DFT results

In2Ga4P3Sb3 (P3m1) by PET-OMat-S (machine-learned potential) (remark: without LO-TO splitting) -> highest phonon wavenumber at q = 0 (without LO–TO splitting) 331 cm-1
Ga2AlAs3 (#21) by DFT-PBEsol (remark: without LO-TO splitting) -> highest phonon wavenumber at q = 0 (without LO–TO splitting) 362 cm-1
Zr2V2CN3 (#65) by DFT-PBEsol -> volume per atom 11 Å³ per atom
SrMoO4 (Cmcm) by DFT-r2SCAN -> lowest zone-center optical phonon frequency (negative if imaginary) 32.97 cm-1, κl,avg (300 K) 3.441 W/(m K), average lattice thermal conductivity of the isotopically pure crystal at room temperature 3.457 W/(m K) [experimental value: SrMoO4 (I41/a): thermal conductivity = 4.04 W/(m K) (in the basal plane, 295 K, quoted from Flournoy and Brixner 1965)]